Computed values

[DFT-PBE] PtNiZn2, (110) slab, ~9 Å slab cut parallel to {101} of the tetragonal parent structure, with Pd occupying the outermost Ni sites: electron work function = 4.8 eV
[optB88-vdW] rock-salt zirconium nitride, (110) slab, 6.5 Å thin film: electron work function = 3.3 eV [measured: ZrN (Fm-3m): work function 3.9 eV]
[DFT (LDA)] CSi3 (#160), (11-20) slab, 8.2 Å thin film: electron work function = 4.9 eV
[PBEsol+D3(BJ)] khatyrkite (Al2Cu), (100) slab, 12.0 Å thin film: electron work function = 4.4 eV
[DFT-PBEsol] ZrTaC2 (R-3m), (10-10) surface, 4.6 Å film: electron work function = 4.2 eV
[DFT-PBE] PtSeTe (P3m1), (11-20) surface, 5.9 Å film: electron work function = 5.0 eV
[DFT (r2SCAN)] rock-salt InP (Fm-3m), (001) surface, 16.4 Å film: electron work function = 4.7 eV [measured: InP (zincblende, F-43m): work function 4.65 eV]
[DFT-PBE] FeB-type titanium monosilicide (#62), (010) slab, 7.2 Å thin film: electron work function = 3.9 eV
[DFT (LDA)] lanthanum aluminum germanide (LaAlGe), (110) slab, approximately 8 Å thick, with In on the outermost Al sites: electron work function = 3.9 eV
[PBE+D3(BJ)] InSbTe3 (R3m), sheet, 3 layers (remark: doubtful): electron work function = 4.5 eV
[DFT-PBE] SrCa (P4/mmm), (110) surface, 11.5 Å film: electron work function = 2.5 eV
[DFT (r2SCAN)] FeNiB, (010) slab, approximately 8 Å in thickness, {100}-oriented with respect to the parent tetragonal axes: electron work function = 3.8 eV
[revPBE+D3] Sn2Ge2S4Te3Se, freestanding sheet (remark: doubtful): electron work function = 5.1 eV
[DFT-PBE] Ni (Fm-3m), (111) surface, 12.2 Å film: electron work function = 5.1 eV [measured: work function 5.22 eV (fcc, single crystal, (111) face, thermionic emission)]
[DFT-PBE] Ta2TiC3 (Immm), (001) surface, 9.4 Å film: electron work function = 4.1 eV
[r2SCAN+rVV10] SrAl4, (100) slab, thickness: approx. 11 Å: electron work function = 3.8 eV
[vdW-DF2] niobium disilicide (NbSi2), (0001) slab, thickness: approx. 13 Å: electron work function = 4.0 eV
[DFT-PBEsol] PtNiCu2 (#8), (010) slab, 4.0 Å thin film: electron work function = 4.8 eV
[DFT-PBE] HfTi2N3 (P-3m1), (10-10) surface, 8.0 Å film: electron work function = 4.1 eV
[WC] TiNbO4 (#65), (010) slab, 3.4 Å thin film: electron work function = 5.2 eV
[DFT (LDA)] Al3Co (#221), (111) slab, 8.6 Å thin film: electron work function = 4.5 eV
[PBE+D3(BJ)] tantalum diselenide (TaSe2) (#194), freestanding sheet, 5-layer slab: electron work function = 5.4 eV [measured: TaSe2 (P63/mmc): work function 5.5 eV (film, 4 layers, in-situ ultraviolet photoemission)]
[DFT-PBEsol] TaW (Cmmm), (100) surface, 8.0 Å film: electron work function = 4.1 eV
[RPBE] dizirconium silicide (Zr2Si) (#140), (101) slab, 10.3 Å thin film: electron work function = 2.8 eV
[rVV10] niobium diselenide (NbSe2) (#194), freestanding sheet, 2-layer slab: electron work function = 5.7 eV [measured: NbSe2 (P63/mmc): work function 5.9 eV]
[DFT (r2SCAN)] CoCuAl (#107), (100) slab, 4.3 Å thin film: electron work function = 4.1 eV
[DFT-PBE] CaAg (#63), (010) slab, 11.4 Å thin film: electron work function = 2.7 eV
[DFT (r2SCAN)] TaC, (110) film, about 8 Å thick: electron work function = 3.9 eV
[DFT-PBE] Ru2Si (#62), (001) slab, 11.1 Å thin film: electron work function = 4.5 eV
[DFT (r2SCAN)] SrRh2Ge2 (I4/mmm), (101) surface, 7.9 Å film: electron work function = 4.3 eV
[DFT-PBE] TaWMo (I4mm), (110) surface, 9.0 Å film: electron work function = 4.2 eV
[DFT-PBEsol] NbMoN2 (#187), (11-20) slab, 8.8 Å thin film: electron work function = 4.2 eV